Simulation summary

SnCO4 (space group P2_1, #4) by mBJ => calculated energy gap 3.49 eV
TaNbO5 (space group Pm, #6), +1.5% biaxial strain in the (001) plane by HSE06@PBE => calculated energy gap 3.43 eV
BaZrSi3O9 (space group P-6c2) by PBE => calculated energy gap 4.75 eV
AlP (space group F-43m, #216), on the lattice of AlAs by PBE => calculated energy gap 1.83 eV; vs measured: unstrained AlP (zincblende, F-43m): band gap = 2.42 eV (300 K, indirect)
GaS, two-dimensional structure by SCAN => calculated energy gap 2.81 eV
BaSrZr2O6 (space group Amm2, #38), +3.6% biaxial strain in the (001) plane, other dimensions held by HSE06@PBE => calculated energy gap 4.86 eV
InScO3 (space group P6_3/mmc, #194) by HSE06 => calculated energy gap 3.70 eV
NbMoSe4 (space group P-6m2, #187) by r2SCAN => calculated energy gap 0.00 eV
B20 RuGe (space group P2_13, #198), -2% biaxial strain in the (111) plane by HSE06 (remark: doubtful: the step to a band edge, which was taken from another method's bands, may not hold here) => calculated energy gap 0.50 eV; vs measured: unstrained RuGe (B20 cubic, P213): band gap = 0.15 eV (ceramic, electrical resistivity)
Ga3Sb2PAs4 (space group R3m), on the lattice of Ga3Al2PAs4 by PBE+D3(BJ) => calculated energy gap 0.00 eV
alpha-GeTe (space group R3m, #160), +2% biaxial strain in the (0001) plane, other dimensions held by LDA => calculated energy gap 0.52 eV; vs measured: unstrained GeTe (R3m): optical gap = 0.8 eV (crystalline, approximate absorption edge, probably Burstein-shifted above the true gap)
ordered In0.5Ga0.5N (space group P3m1, #156), +2.4% uniaxial strain along [0001] by AM05 => calculated energy gap 0.18 eV; vs measured: In0.5Ga0.5N (alloy, wurtzite, P63mc): band gap = 1.75 eV (film, 295 K, optical absorption)